Simulation summary

Compound & Space group & System & Functional & Result & measured \\
\hline
chalcopyrite LiInTe2 & I-42d & light: 520, lifetime: 1, gap: HSE06, bands: semilocal & AMSET (on r2SCAN's bands) & mobility of electrons in the cell 118.1 cm²/(V s); mobility of holes in the cell 30.9 cm²/(V s) & - \\
La$_{10}$ThCoNiSb$_{11}$ & P1 & - & r2SCAN & bulk modulus 61 GPa & - \\
CuRu$_{2}$OI$_{6}$ & C2/m & - & r2SCAN+rVV10 & net moment 0.00 μB per atom & - \\
tungsten silicide & Pnma & - & r2SCAN & lowest optical vibration at Γ 138 cm⁻¹; highest vibration at Γ, without the longitudinal shift 475 cm⁻¹ & WSi2 (I4/mmm): highest zone-centre phonon = 450 cm⁻¹ (film, Raman scattering) \\